First-principles data

compound & space group & system & method & remark & result & measured \\
\hline
trigonal NiCo4Pd & #156 & on the lattice of PtCo4Pd & GGA-PBEsol & - & density of states N(E) averaged over approximately E_F ± 0.2 eV 0.960 states/eV per atom; DOS spin polarization near E_F -64.02 %; maximum atom-resolved spin moment 1.790 μ_B; orbital magnetic moment of the most magnetic element 0.093 μ_B & - \\
tetragonal LuPd5Al4 & #123 & - & HSE03 & doubtful & density of states N(E) averaged over approximately E_F ± 0.2 eV 0.332 states/eV per atom & - \\
tetragonal Ti5Se4 & #87 & - & GGA-PBEsol & - & ΔH_f -1.15 eV per atom & - \\
Tl2ZnF4 & I4/mmm & +2% biaxial strain in the (001) plane & r²SCAN & - & median optical transition energy E_med 7.802 eV; E(ε) − E(0) 2.902 meV/atom; mean in-plane stress σ_∥ (positive = tensile) 1.547 GPa & - \\
trigonal Zr2TiS4Se2 & #156 & - & PET-MAD-S 1.6+D3(BJ) (machine-learned potential) & without LO-TO splitting & maximum zone-center phonon frequency (no LO-TO splitting) 345 1/cm & - \\
trigonal Fe2Pt & #164 & at 10 GPa & r²SCAN & - & density of states N(E) averaged over approximately E_F ± 0.2 eV 0.965 states/eV per atom; DOS spin polarization near E_F -71.68 %; maximum atom-resolved spin moment 3.107 μ_B & - \\
PtCu3Al6 & P3m1 & +2.4% biaxial strain in the (0001) plane & HSE06 & - & density of states N(E) averaged over approximately E_F ± 0.2 eV 0.218 states/eV per atom & - \\
ZnTe & R3m & - & HSE06 & - & bulk modulus K 47 GPa & ZnTe (F-43m): bulk modulus = 50.9 GPa \\
orthorhombic MgV2O4 & #63 & no spin & GGA-PBEsol & - & density of states N(E) averaged over approximately E_F ± 0.4 eV 0.580 states/eV per atom; ΔE with respect to the FM-initialized state 14.70 meV per V atom & - \\
hexagonal BaAuBi & #194 & - & LDA & - & ΔH_f -0.82 eV per atom & - \\
orthorhombic MnPt4Li3 & #47 & - & r²SCAN & - & net magnetic moment μ 0.57 Bohr magnetons per atom & - \\
TiCrIrZn & F-43m & spins tetrahedral & AM05 & - & density of states N(E) averaged over approximately E_F ± 0.4 eV 0.650 states/eV per atom; maximum atom-resolved spin moment 2.445 μ_B; E − E(FM start) 204.1 meV per Cr atom & - \\
orthorhombic TiCuB & #63 & - & r²SCAN & - & mean atomic volume 10.8 Å³ per atom & - \\
FeIn2S4 & I-4 & -1.5% biaxial strain in the (110) plane, other dimensions held & HSE06 & - & maximum atom-resolved spin moment 3.546 μ_B; E(ε) − E(0) 3.257 meV/atom; mean in-plane stress σ_∥ (positive = tensile) -1.320 GPa & - \\
hexagonal Hf6CoGa2 & #189 & - & r²SCAN & doubtful: two programs disagree under PBEsol & Im(ñ) at 589 nm 2.547; Im(ñ) at 193 nm 2.050 & - \\
double perovskite Ba2UZnO6 & - & +4.5% biaxial strain in the (001) plane & GGA-PBEsol & - & E(ε) − E(0) 24.55 meV/atom; mean in-plane stress σ_∥ (positive = tensile) 5.413 GPa & - \\
trigonal TaW3SSe7 & #156 & -0.5% uniaxial strain along [11-20] & r2SCAN+D3(BJ) & - & mean lateral strain ε_lat 0.095 % & - \\
orthorhombic VAg2 & #71 & - & GGA-PBEsol & not the ground state; doubtful; without LO-TO splitting & maximum zone-center phonon frequency (no LO-TO splitting) 204 1/cm & - \\
monoclinic C6H12 & #14 & - & rVV10 & - & mean atomic volume 7.4 Å³ per atom & volume = 8.02 Å³/atom (110 K, diffraction) \\
trigonal Li2SiTe3 & #157 & - & HSE06 & - & calculated minimum direct band gap 0.694 eV & - \\
MnPtNi4 & C2/m & - & GGA-PBEsol & - & net magnetic moment μ 0.95 Bohr magnetons per atom & - \\
tetragonal NaAlSe2 & #122 & +0.8% uniaxial strain along [110] & GGA-PBEsol & - & hole effective mass (harmonic mean over directions) 0.550 m_0; E(ε) − E(0) 0.006 meV/atom; stress along the uniaxial loading direction (positive for tension) 0.011 GPa & - \\
hcp Ru & #194 & - & r²SCAN & - & mean atomic volume 13.6 Å³ per atom & volume = 13.57 Å³/atom (diffraction) \\
tetragonal Ca2AlBiO6 & #87 & - & SevenNet-0 (machine-learned potential) & - & wavenumber of the lowest-lying optical phonon at the Brillouin zone centre (negative if imaginary) -152.3 1/cm & - \\